{"formula": "Fe₂Co₁₉Pd₉", "sg": "No. 189", "case": "intermediate pair configuration", "xc": "r2SCAN", "minimum distance between the two iron atoms [Å]": 4.351}
{"formula": "YGaI₄", "sg": "No. 12", "case": "neutral interstitial O (Oᵢ), 36-atom supercell", "xc": "rVV10", "calculated largest energy gap near the Fermi level [eV]": 0.819, "calculated highest occupied to lowest unoccupied eigenvalue gap [eV]": 0.819}
{"formula": "Sr₂Ir₂Sn(100) slab", "sg": "No. 15", "case": "thickness t = 9.9 Å", "xc": "PET-OMAD-S (machine-learned potential)", "surface formation energy [J m⁻²]": 1.18}
{"formula": "Ag2Ga2SSe3", "sg": "C2", "case": "(100) surface, 10.9 Å film", "xc": "r2SCAN+D3(BJ)", "EA [eV]": 4.59}
{"formula": "UAg₂Tl₂Se₄", "sg": "No. 12", "xc": "PBEsol", "lattice constant a [Å]": 14.56, "b-axis lattice constant [Å]": 4.171, "unit-cell parameter c [Å]": 9.369, "theoretical density [g/cc]": 8.729, "average nearest-neighbor distance [Å]": 2.764, "angle between the a and c axes of the conventional cell [deg]": 128.0, "measured": "a = 14.492, b = 4.23, c = 9.475 Å (100 K, X-ray diffraction, on the paper's own axes)"}
{"formula": "Po₆Bi₅AsSe₃", "sg": "No. 8", "xc": "HSE06+D3(BJ)", "calculated band gap [eV]": 0.25}
{"formula": "SrMg4Zn", "sg": "Pmma", "case": "neutral Sr-on-Mg antisite (next to 8 Mg, 2 Sr and 2 Zn), 24-atom cell", "xc": "rev-vdW-DF2", "density of states within about 0.4 eV of the Fermi energy [states/eV per atom]": 0.509}
{"formula": "hafnium tritelluride (HfTe₃)", "sg": "No. 11", "case": "Nb atom occupying a Hf lattice site (NbHf), 1/8 substitution", "xc": "PET-OMAD-S (machine-learned potential)", "remark": "doubtful: it includes the strain energy of another functional's geometry", "substitution energy E_sub [eV]": 1.10}
{"formula": "Mn₅Ga₆(001) slab", "sg": "No. 71", "case": "thickness t = 11.8 Å", "xc": "r2SCAN", "density of states within about 0.2 eV of the Fermi energy [states/eV per atom]": 0.505, "DOS spin polarization near EF [%]": -31.59, "max. atomic spin moment ms [μ_B]": 3.991}
{"formula": "TaMo3C2N2", "sg": "P-6m2", "xc": "PET-OMAD-S (machine-learned potential)", "bulk modulus K [GPa]": 331}
{"formula": "Sc3SnN2", "sg": "P63/mmc", "case": "O substituting for N, 1 in 12", "xc": "SevenNet-l3i5 (machine-learned potential)", "substitution energy E_sub [eV]": -2.33}
{"formula": "TaW4MoN6", "sg": "P3m1", "case": "neutral W vacancy (site 3 of 4), 48-atom cell, from the pure elements", "xc": "HSE06", "remark": "doubtful: it includes the strain energy of another functional's geometry", "E_f [eV]": 0.86}
{"formula": "RhAuSn₂", "sg": "No. 164", "case": "Ru atom occupying a Rh lattice site (RuRh), 1/9 substitution", "xc": "r2SCAN+rVV10", "density of states within about 0.4 eV of the Fermi energy [states/eV per atom]": 0.441}
{"formula": "TiCuAl₂", "sg": "No. 8", "case": "Ta atom occupying a Ti lattice site (TaTi), 1/9 substitution", "xc": "r2SCAN", "lattice constant a [Å]": 4.842, "b-axis lattice constant [Å]": 2.799, "unit-cell parameter c [Å]": 9.022, "mean distance between the dopant and its 12 nearest neighbours [Å]": 2.788, "relative change in volume per atom [%]": 0.287}
{"formula": "Ge₅Si", "sg": "No. 4", "case": "Al atom occupying a Ge lattice site (AlGe) (site 2 of 5), 1/20 substitution", "xc": "vdW-DF", "calculated highest occupied to lowest unoccupied eigenvalue gap [eV]": 0.000}
{"formula": "ZrFe₄Al₈", "sg": "No. 139", "case": "neutral vacancy on the Al sublattice (VAl) (14-fold site), 26-atom supercell", "xc": "PBEsol+DMFT", "largest lasting magnetic moment of any d shell in the paramagnetic regime [μ_B]": 0.965, "maximum equal-time d-shell moment [μ_B]": 1.919}
{"formula": "Nb₇Mo₅", "sg": "No. 65", "case": "neutral vacancy on the Mo sublattice (VMo) (next to 4 Mo and 4 Nb), 24-atom supercell", "xc": "r2SCAN", "density of states within about 0.4 eV of the Fermi energy [states/eV per atom]": 0.919}
{"formula": "K₂Li₂ThS₄", "sg": "No. 12", "xc": "HSE06", "enthalpy of formation [eV per atom]": -1.73}
{"formula": "Al₁₂Co₂Ni", "sg": "No. 12", "xc": "PET-OMat-S (machine-learned potential)", "remark": "doubtful: the cell and its end members may not have kept one structure", "E_mix (ref. Al₄Co and Al₄Ni, both Cmmm) [meV/atom]": 13.64}
{"formula": "V2Ru3Ir3", "sg": "Pm", "case": "neutral V-on-Ru antisite (site 1 of 3), 32-atom cell, from the pure elements", "xc": "PET-OMat-S (machine-learned potential)", "E_f [eV]": -0.37}
{"formula": "Nb₆WPt", "sg": "No. 139", "xc": "SOGGA", "calculated band gap [eV]": 0.00}
{"formula": "Ti₃MoC₃", "sg": "No. 63", "xc": "HSE06", "density of states within about 0.4 eV of the Fermi energy [states/eV per atom]": 0.255}
{"formula": "ZrMn6AlIn4Sn", "sg": "P-6m2", "xc": "BEEF-vdW", "remark": "doubtful: it includes the strain energy of another functional's geometry", "E_mix (ref. ZrMn₆AlSn₅ and ZrMn₆AlIn₅, both P-6m2) [meV/atom]": 18.21}
{"formula": "gamma-BeCu(110) slab", "case": "thickness t = 9.4 Å", "xc": "HSE06", "remark": "doubtful: it includes the strain energy of another functional's geometry", "surface formation energy [J m⁻²]": 1.85}